First-principles data

Formula & Space group & Theory & Result & expt. \\
\hline
Ag1 I1 & P3m1 & HSEsol & theoretical min. direct gap 1.41 eV; crystal density 5.82 g/cm³; E_compound − E_competing phases 30 meV per atom & Ag1 I1 (wurtzite, P63mc): band gap = 2.8 eV (300 K); Ag1 I1 (α (hexagonal), P63mc): density = 5.683 g/cm³ (303 K) \\
Cu4 Sc3 Si4 & Immm & DFT (PBEsol) & crystal density 5.18 g/cm³; total density of states (TDOS) at E_F 0.21 per eV per atom & - \\
B1 H4 Na1 O4 & P212121 & an optimally tuned hybrid & theoretical band gap E_g 9.43 eV & - \\
Br1 Cl5 Pt3 & C2 & DD-r2SCANH with spin-orbit coupling & theoretical band gap E_g 2.66 eV & - \\
delafossite AgFeO2 & R-3m & r2SCAN+U+rVV10 & crystal density 6.58 g/cm³; E_compound − E_competing phases -24 meV per atom & density = 6.39 g/cm³ (delafossite, single crystal, Berman balance in toluene) \\
In1 Zr2 & Cmmm & DFT (r2SCAN) & enthalpy of formation -0.30 eV atom⁻¹ & - \\
gamma-Na2Ti3Cl8 & - & DFT (r2SCAN) & magnetic moment 0.00 μB per atom & - \\
As3 Li5 Mg4 Si1 & P-43m & DFT (r2SCAN) & mean atomic volume 18.7 Å³/atom & - \\
Ga2 Y1 & Fd-3m & DFT (r2SCAN) & enthalpy of formation -0.63 eV atom⁻¹ & Ga2 Y1 (P6/mmm): formation enthalpy = -204 kJ/mol (give or take 0.024, by direct synthesis calorimetry) \\
Br6 K4 V1 & Im-3m & r2SCAN+U & crystal density 2.84 g/cm³; E_compound − E_competing phases 39 meV per atom & - \\
Hf1 N3 Zr1 & Pbam & hybrid DFT (HSE06) & theoretical min. direct gap 2.61 eV & - \\
O2 Si1 & Pn-3m & r2SCAN0 & mean atomic volume 8.8 Å³/atom & O2 Si1 (P3221): volume = 12.55 Å³/atom (diffraction) \\
TlAsF6 & R-3 & DFT (r2SCAN) & theoretical min. direct gap 5.55 eV & - \\
tetragonal BaNi2P4 & - & hybrid DFT (HSE06) & theoretical band gap E_g 0.00 eV & - \\
AgPbCuMn2Te4 & Fmm2 & DFT (r2SCAN) & enthalpy of formation -0.31 eV atom⁻¹ & - \\
Lu4 Mo3 O24 W3 & C2 & DFT (r2SCAN) & electronic part of the relative permittivity at the r²SCAN level 4.15 & - \\